Calculations on SrPtGa₂Si (space group I4mm, #107) (under 7.5 GPa) with DFT-PBEsol yield a density of states within about 0.2 eV of the Fermi level of 0.377 states/eV per atom.

With MACE-MPA-0 (machine-learned potential), we obtain for Ca2CoOsO6 (space group I4/m) a volume of 11.9 Å³/atom.

With DFT-HSE06, we obtain for YSc₂InC (space group P4/mmm, #123) an energy of formation of -0.77 eV/atom.

Calculations on RbKH₂S₂O₆ (space group P1, #1) (-3% [001] uniaxial strain) with DFT-HSE06 yield a calculated band gap of 6.44 eV.

Calculations on Bi₃Sb₂Se (space group Immm, #71) with DFT-HSE06 yield a calculated band gap of 0.00 eV.

With rVV10, we obtain for CO2 (space group P42/mnm) (at 0.5 GPa) (remark: without LO-TO splitting) a top optical phonon of 2276 cm-1. Measurements on CO2 (alpha-CO2 (cubic), Pa-3) find a highest zone-centre phonon of 2344 cm⁻¹ (film, 65 K, infrared transmission spectroscopy).

With SCAN, we obtain for body-centered cubic Ag₃PO₄ a calculated band gap of 0.50 eV.

With DFT-HSE06, we obtain for Sr₅Bi₂OS (space group P4/mmm, #123) a calculated smallest direct gap of 1.453 eV, a shear modulus (Hill average) of 28.51 GPa, a Young's modulus (Hill average) of 69.65 GPa, an elastic constant C11 of 83.59 GPa, an elastic constant C12 of 18.52 GPa and an elastic constant C13 of 21.94 GPa.

With DFT-PBEsol, we obtain for Li₂BaCd₂Ge₂ (space group R3̄m, #166) (+2% [11̄00] uniaxial strain) a volume of 22.3 Å³/atom.

Calculations on Fe₂Co₅Ni (space group I4/mmm, #139) (-3% [001] uniaxial strain) with EAM (force field) yield a volume of 11.2 Å³/atom.

With SevenNet-l3i5 (machine-learned potential), we obtain for PdAu₄Ag (space group F4̄3m, #216) a volume of 19.1 Å³/atom.

With DFT-PBEsol, we obtain for Ca2BiNbO6 (space group C2/m) a lowest optical phonon at the zone centre (negative if imaginary) of -78.16 cm⁻¹.

With DFT-PBEsol, we obtain for Ni2AgCu5 (space group C2/m) (+3% uniaxial strain along [001], other dimensions held) a net moment of 0.01 μB/atom.

Calculations on Al9In3N2 (space group P-3m1) with DFT-HSE06 yield a calculated band gap of 0.00 eV.

With DFT-r2SCAN, we obtain for Hf₃ZrO₈ (space group P4̄m2, #115) (-2% (001) biaxial strain) a volume of 10.7 Å³/atom.

With rev-vdW-DF2, we obtain for VSn3S8 (space group P3m1) a net moment of 0.08 μB/atom.